Computed values

PBE run on CdZn3 (Pmm2, no. 25), [010] axis strained uniaxially by -0.8% finished: theoretical Eg = 0.00 eV
HSE06@PBE run on In2Ge2O7 (Fd-3m, no. 227), (001) in-plane biaxial strain of +1.2% finished: theoretical Eg = 2.81 eV; vs experiment: unstrained In2Ge2O7 (C2/m): band gap = 4.43 eV
HSE06@PBE run on defect chalcopyrite CdAl2S4 (I-4, no. 82), under 2 GPa finished: theoretical Eg = 4.13 eV; vs experiment: CdAl2S4 (tetragonal, I-4) at ambient pressure: band gap = 4.2 eV (approximate)
PBEsol run on Sr2BiNbS6 (P4/mmm, no. 123) finished: theoretical Eg = 0.00 eV
rSCAN run on Zr6BiSb (P-6m2) finished: theoretical Eg = 0.00 eV
HSE06 run on InAl2Sb3 (P3m1) finished: theoretical Eg = 1.36 eV
PBE run on CdZnF4 (Cmmm, no. 65), under 3 GPa finished: theoretical Eg = 3.08 eV
rev-vdW-DF2 run on TaNO (C2/m, no. 12), [010] axis strained uniaxially by -0.5% finished: theoretical Eg = 2.36 eV; vs experiment: unstrained TaNO (C2/m): optical gap = 2.15 eV (roughly, at an unstated temperature)
HSE06 run on Ba2PbTiO6 (P4mm, no. 99) finished: theoretical Eg = 2.11 eV
HSE06 run on GeSi5 (P3m1, no. 156) finished: theoretical Eg = 1.18 eV
HSE06@PBE run on CaMgAsI (Pmm2, no. 25) finished: theoretical Eg = 1.79 eV
PBEsol run on In3GaN4 (Pm), +3.6% shear strain between [010] and [100] finished: theoretical Eg = 0.00 eV